First-principles data

orthorhombic MnNi₅ (Cmmm, No. 65) / MEAM (force field) / minimum optical phonon frequency ω_min at the Γ point (imaginary modes negative): 181.3 cm⁻¹
Y8IrZn2 (P-1), neutral Zn vacancy, 33-atom cell, from the pure elements / PET-OMat-S (machine-learned potential) / defect formation enthalpy ΔHf: 1.37 eV
(112̄0) rhombohedral Hf₂WTiC₄ surface (R3m, No. 160), 6.3 Å film / hybrid DFT (HSE06) (remark: doubtful: it includes the strain energy of another functional's geometry) / surface formation energy: 3.40 J/m2
rhombohedral Cu₃TaS₃Te (R3m, No. 160), Cu-site Co (CoCu), 1 in 12 / r²SCAN+rVV10 / net spin magnetic moment per cell: 2 μB / largest local magnetic moment (spin contribution): 1.826 μB
(010) orthorhombic MgHg₂Te₃ surface (Imm2, No. 44), 6.9 Å film / PBEsol+D3(BJ) / conduction band minimum below the vacuum level: 4.10 eV
monoclinic Hf₃VSe₆Te₂ (Pm, No. 6) / HSE06+D3(BJ) (remark: doubtful: it includes the strain energy of another functional's geometry) / E_form: -1.19 eV atom⁻¹
(100) orthorhombic MgPtPd₄ surface (Cmmm, No. 65), 3.9 Å film / mBEEF / work function φ: 4.77 eV
hexagonal La₃CoGaS₇ (P6₃, No. 173), neutral Cu in an interstitial position (Cuᵢ), 24-atom cell / DFT-PBEsol / net spin magnetic moment per cell: 5 μB / largest local magnetic moment (spin contribution): 2.017 μB
tetragonal NbCoAl₅ (P4/mmm, No. 123) / DFT-PBEsol / density of states within about 0.4 eV of the Fermi energy: 0.495 states/eV per atom
B-V₂O₅ (C2/c, No. 15), vanadium-site Rh (Rh_V), 1 in 8 / r²SCAN+D3(BJ) / net spin magnetic moment per cell: 2 μB / largest local magnetic moment (spin contribution): 0.774 μB
monoclinic Ga₃AlN₃As (Pm, No. 6), neutral N vacancy (VN) (site 4 of 6), 32-atom cell, from the pure elements / r²SCAN+D4 (remark: doubtful: it includes the strain energy of another functional's geometry) / defect formation enthalpy ΔHf: 2.69 eV
rhombohedral Pt₃Cu₄ (R3, No. 146), neutral B in an interstitial position (Bᵢ), 28-atom cell, Pt-rich / DFT-PBEsol / defect formation enthalpy ΔHf: 0.34 eV
CsCaBr3 (Cmcm), (100) surface, 4.3 Å film / HSE12s / theoretical electronic band gap: 5.42 eV
monoclinic Ge₅Si₂ (Cm, No. 8), neutral Ge vacancy (VGe) (site 7 of 10), 42-atom cell / r²SCAN+rVV10 (remark: doubtful: the moment doesn't fit the electron count, so bands are partly filled on this k-mesh) / theoretical E_LUMO − E_HOMO: 0.000 eV
tetragonal TiCrAl₄Ga₂ (P4/mmm, No. 123) / DFT-PBEsol / net magnetic moment μ: 0.18 μB/atom
(100) orthorhombic AgInS₂ surface (Pmn2₁, No. 31), 6.2 Å film / r²SCAN+D4 / theoretical Eg (direct): 1.599 eV; vs experiment: bulk AgInS2 (I-42d): band gap 1.86 eV (300 K, polarized electroreflectance)